Simulation summary

GaAlO3 [Cm] by mBJ -> calculated band gap 5.24 eV; vs expt.: GaAlO3 (alloy, R-3c): band gap = 6.45 eV (film, XPS energy-loss onset)
ZrTiSn2S8 [P2/m] by r²SCAN+rVV10 -> calculated band gap 0.00 eV